First-principles data

CaAgP (space group P63/mmc) | SCAN+rVV10 | volume: 20.5 Å³/atom; vs measured: CaAgP (P-62m): volume = 19.93 Å³/atom (diffraction)